Ba4 Bi2 Te1 (No. 139); HSE06 hybrid DFT; volume: 52 Å3/atom
Ba3Sr15Ni2 (R3m); r2SCAN meta-GGA; volume: 52 Å3/atom
Fe1 Hf1 (No. 221); r2SCAN meta-GGA; volume: 15 Å3/atom
Ba1 O6 Pd3 (No. 12); r2SCAN+rVV10; volume: 15 Å3/atom
Ag1 Bi2 K1 Se4 (No. 74); r2SCAN meta-GGA; volume: 28 Å3/atom
NaYb(CO3)2 (R-3); r2SCAN meta-GGA; volume: 12 Å3/atom
RbInTe2 (I4/mcm); r2SCAN meta-GGA; volume: 37 Å3/atom
Be2 Ir1 Os1 U1 (No. 129); r2SCAN meta-GGA; volume: 15 Å3/atom
half-Heusler HfPdSn (F-43m); r2SCAN meta-GGA; volume: 21 Å3/atom; vs experimental value: volume = 20.83 Å³/atom (diffraction)
Co3 Fe1 Hf2 Si4 (No. 115); r2SCAN meta-GGA; volume: 13 Å3/atom
Al1 Li7 (No. 200); DFT (PBE); volume: 18 Å3/atom
Sr3Er4O9 (R3); r2SCAN meta-GGA; volume: 16 Å3/atom